Simulation summary

formula  space group  case  functional  electron affinity χ [eV]  measured
InSe (indium(II) selenide)  R3m  isolated sheet, 1L  optB88-vdW  4.80  InSe (layered, R3m): electron affinity = 4.45 eV (few layers)